First-principles data

PBEsol+D3(BJ) predicts that cubic CdS (F-43m) ([001] axis strained uniaxially by -3%) has a cell volume per atom of 24 Å^3/atom. In experiments on unstrained CdS (F-43m), the volume is 24.81 Å³/atom (diffraction).

DFT-PBE predicts that iron platinum boride (FePtB) (Cm) has a ρ of 13.00 g/cm3, an average nearest-neighbor distance of 2.067 Å, a lattice parameter a of 7.757 Å, a lattice parameter b of 4.462 Å, a unit-cell parameter c of 7.753 Å and a β (conventional cell) of 94.49 degrees.

rigid-ion Morse (force field) gives SnGeSi<sub>2</sub>O<sub>8</sub> (Pm) (biaxially strained by -2% in the (001) plane) an E(ε) − E(0) of 11.08 meV atom⁻¹ and an average of the two in-plane principal stresses (tension taken as positive) of -9.527 GPa.

DFT-PBE predicts that niobium chromium molybdenum carbide (NbCr<sub>4</sub>MoC<sub>6</sub>) (P-6m2) (cell parameters taken from NbW<sub>4</sub>MoC<sub>6</sub>) has an electronic DOS in a window of about ±0.4 eV centered on the Fermi energy of 0.546 states/eV per atom.

DFT-PBEsol gives tantalum niobium vanadium oxide (TaNb<sub>2</sub>VO<sub>10</sub>) (Pm) (at a pressure of 12 GPa) a reciprocal of the direction-averaged inverse hole effective mass of 2.322 m_e.

DFT-PBE gives Pb<sub>2</sub>TaCGe<sub>2</sub> (P3m1) (at a pressure of 0.5 GPa) a relative volume change of -1.037 %.

DFT-PBEsol predicts that molybdenum chromium carbide (MoCrC<sub>2</sub>) (P6<sub>3</sub>/mmc) (biaxially strained by -0.5% in the (0001) plane) has a lattice parameter a of 2.782 Å, a unit-cell parameter c of 10.90 Å, a ρ of 7.819 g/cm3, an average nearest-neighbor distance of 2.070 Å, a minimum distance from C to its nearest neighbors of 2.033 Å and a longest C bond length in the first coordination shell of 2.183 Å.

MACE-MPA-0 (machine-learned potential) predicts that LaYGa2O6 (P4/mmm) has an elastic tensor component C<sub>44</sub> of 93.61 GPa, a ν<sub>VRH</sub> of 0.285, an isotropic aggregate V<sub>P</sub> of 6.877 km/s, a transverse elastic wave velocity in the polycrystal of 3.768 km/s and an elastic-constant Debye temperature T<sub>D</sub> of 551.6 K.

DFT-PBE gives intermetallic CuIn (Pm-3m) an electronic DOS in a window of about ±0.2 eV centered on the Fermi energy of 0.407 states/eV per atom and an average band velocity magnitude at E<sub>F</sub> of 10.68 10⁵ m/s.

DFT (r2SCAN) predicts that intermetallic AuAg<sub>9</sub>In<sub>2</sub> (Cmmm) ([100] axis strained uniaxially by +0.8%) has an electronic DOS in a window of about ±0.4 eV centered on the Fermi energy of 0.280 states/eV per atom and a tension-positive uniaxial stress of 0.890 GPa.

GFN1-xTB (tight binding) predicts that R8 Ge (biaxially strained by +2.4% in the (0001) plane, cell otherwise fixed) (remark: doubtful: the average over energy may be far from the value at the Fermi level itself, and can even change the other way) has an electronic DOS in a window of about ±0.2 eV centered on the Fermi energy of 0.090 states/eV per atom.

DFT (r2SCAN) predicts that B27 TiSi (uniaxial ε_[001] = +2%, ε<sub>⊥</sub> = 0) has an average nearest-neighbor distance of 2.492 Å, a minimum distance from Si to its nearest neighbors of 2.402 Å and a longest Si bond length in the first coordination shell of 2.779 Å.

DFT (LDA) gives Ga<sub>3</sub>PAsSb (P3m1) an electronic DOS in a window of about ±0.2 eV centered on the Fermi energy of 0.030 states/eV per atom.

DFT-PBEsol gives AlInAsSb (Pmm2) (on the lattice of AlInPSb) (remark: without LO-TO splitting) a highest-frequency Γ mode without LO–TO splitting of 342 cm^-1.

DFT-PBE predicts that tantalum titanium carbide (Ta<sub>3</sub>TiC<sub>4</sub>) (Pmmm) ([010] axis strained uniaxially by -1.5%) has an E(ε) − E(0) of 5.472 meV atom⁻¹ and a tension-positive uniaxial stress of -10.75 GPa.

optB88-vdW gives barium titanium sulfide (BaTiS<sub>3</sub>) (P3m1) an elastic tensor component C<sub>13</sub> of 46.13 GPa, an elastic tensor component C<sub>33</sub> of 85.36 GPa and an elastic tensor component C<sub>44</sub> of 34.79 GPa.

PBE0@PBE gives ordered ZnS<sub>0.5</sub>Se<sub>0.5</sub> (Cm) a computed direct gap E<sub>g</sub>,dir of 3.522 eV.

hybrid DFT (HSE06) predicts that InCuPI (I2<sub>1</sub>2<sub>1</sub>2<sub>1</sub>) (under +3% shear between [010] and [001]) (remark: doubtful: the step to a band edge, which was taken from another method's bands, may not hold here) has a computed bandgap energy of 1.0 eV.

MACE-MPA-0 (machine-learned potential) predicts that Ga5AlN6 (P3m1) (-1% uniaxial strain along [11-20]) has a cell volume per atom of 11 Å^3/atom.

DFT-PBEsol predicts that rock-salt KI ([110] axis strained uniaxially by -1.5%) has a minimum optical phonon frequency ω<sub>min</sub> at the Γ point (imaginary modes negative) of 98.37 cm^-1, an ε<sub>∞</sub> (isotropic average) of 2.957 and a long-wavelength index of refraction (isotropic average) of 1.720. Measurements on unstrained KI (Fm-3m) find an electronic permittivity of 2.62 and a refractive index of 1.62 (at 10600 nm).

DFT-PBEsol predicts that Sr<sub>2</sub>CsAsCl<sub>2</sub> (P-6m2) (under +0.75% shear between [0001] and [1-100]) has an average nearest-neighbor distance of 3.164 Å, a minimum distance from Cs to its nearest neighbors of 3.379 Å and a longest Cs bond length in the first coordination shell of 3.405 Å.

DFT-PBE predicts that ZrGeO<sub>4</sub> (I4<sub>1</sub>/a) has a computed bandgap energy of 3.7 eV.

SevenNet-0 (machine-learned potential) predicts that NaVO2 (C2/m) (+1% biaxial strain in the (001) plane, other dimensions held) has an E(ε) − E(0) of 1.870 meV atom⁻¹ and an average of the two in-plane principal stresses (tension taken as positive) of 2.663 GPa.

PBE+D3(BJ) predicts that CdMnAsCl (P-6m2) has a largest on-site spin moment of 4.281 μ_B.

DFT-PBEsol gives WRuO4 (Cmmm) (+2% biaxial strain in the (010) plane, other dimensions held) an average nearest-neighbor distance of 1.978 Å, a minimum distance from Ru to its nearest neighbors of 2.007 Å and a longest Ru bond length in the first coordination shell of 2.057 Å.

BLYP predicts that lutetium boride (LuB<sub>6</sub>) (Pm-3m) has an incompressibility of 167 GPa.

DFT-PBE gives ordered NbAs<sub>0.25</sub>P<sub>0.75</sub> (C2) ([010] axis strained uniaxially by +1.2%) (remark: doubtful) an electronic DOS in a window of about ±0.2 eV centered on the Fermi energy of 0.139 states/eV per atom.

PET-MAD-S 1.6 (machine-learned potential) gives Sc3InN4 (P4/mmm) (+1% uniaxial strain along [100]) a cell volume per atom of 12 Å^3/atom.

vdW-DF-cx gives ordered W<sub>0.25</sub>Mo<sub>0.75</sub>S<sub>2</sub> (Imm2) (biaxially strained by -0.8% in the (010) plane) (remark: doubtful) an effective mass of electrons of 0.53 m_e.

DFT-PBEsol gives lead hafnium titanium oxide (Pb<sub>2</sub>HfTiO<sub>6</sub>) (R3m) (biaxially strained by +0.5% in the (11-20) plane) (remark: doubtful) a reciprocal of the direction-averaged inverse hole effective mass of 0.601 m_e.

DFT (r2SCAN) predicts that intermetallic IrCu<sub>3</sub>Al<sub>8</sub> (C222) (biaxially strained by +1% in the (001) plane) has a lattice parameter a of 4.909 Å, a lattice parameter b of 8.551 Å, a unit-cell parameter c of 8.520 Å, a ρ of 5.560 g/cm3, an average nearest-neighbor distance of 2.532 Å and a minimum distance from Ir to its nearest neighbors of 2.455 Å.

PET-OMAD-S+D3(BJ) (machine-learned potential) gives β-Si<sub>3</sub>N<sub>4</sub> (biaxially strained by +3% in the (11-20) plane) a cell volume per atom of 11 Å^3/atom. Measurements on unstrained Si3N4 (P63/m) find a volume of 10.39 Å³/atom (200 K, diffraction).